Q: What does r²SCAN+rVV10 with independent particles and HSE06's gap give for NaGe2N3 [Cmc21]?
A: The electronic permittivity by independent particles is 4.34, the Abbe number is 30.1, the spread of the onset of absorption between polarisations is 0.42 eV and the absorption coefficient at 589 nm is 0.00 per μm.

Task: estimate the r²SCAN+rVV10 result for monoclinic Nb2SnSb3 [No. 8].
Answer: volume 22.7 Å³/atom

Q: What does GW (G₀W₀@r²SCAN) give for orthorhombic RbTaO2(OH)2 [No. 40]?
A: The theoretical band gap is 5.34 eV.

Task: estimate the r²SCAN+rVV10 result for NiAs-type IrTe.
Answer: net magnetic moment 0.00 μB/atom

Q: What does r²SCAN give for rhombohedral dilead silicate [No. 146]?
A: The density is 6.38 g/cm³ and the energy above competing phases is 74 meV/atom.
When Pb2SiO4 (P2/m) is measured, the density is 7600 kg/m³, or 7.6 g/cm³.

Task: estimate the HSE06 result for SrAcAlSnO6 [R3].
Answer: theoretical least direct gap 5.27 eV, density 7.53 g/cm³ and energy above competing phases 30 meV/atom

Task: estimate the HSE06 result for otavite (CdCO3) [R-3c].
Answer: theoretical least direct gap 5.60 eV, density 4.93 g/cm³ and energy above competing phases -208 meV/atom
As measured, it has a density of 5 g/cm³ (otavite).

Task: estimate the r²SCAN result for CsGaH4 [R3m].
Answer: formation energy -0.26 eV/atom

Q: What does r²SCAN give for tetragonal Ti5Te4 [No. 87]?
A: The share of sunlight that a flat surface absorbs is 50 %, the plasmonic quality −ε1/ε2 at 800 nm is 0.14, the reflectance at 800 nm is 53 % and the transmittance of daylight through a film 10 nm thick is 42 %.

Q: What does PBEsol give for Y4IrI5 [C2/m]?
A: The lowest plasma frequency of any direction is 0.79 eV, the highest plasma frequency of any direction is 1.48 eV, the root-mean-square Fermi velocity is 1.97 10⁵ m/s, the resistivity times mean free path is 88.6 10⁻¹⁶ Ω m², the resistivity times mean free path, along the best axis is 52.3 10⁻¹⁶ Ω m² and the resistivity times mean free path, along the worst axis is 149.5 10⁻¹⁶ Ω m².

Task: estimate the r²SCAN result for hexagonal CaInGa [No. 186].
Answer: density 5.19 g/cm³, energy above competing phases 18 meV/atom, cohesive energy 3.02 eV/atom and states at Fermi level 0.10 per eV per atom

Task: estimate the HSE06 result for BaTeO3 [R3c].
Answer: volume 18.0 Å³/atom
Experiment gives BaTeO3 (P21/m) a volume of 18.76 Å³/atom (diffraction).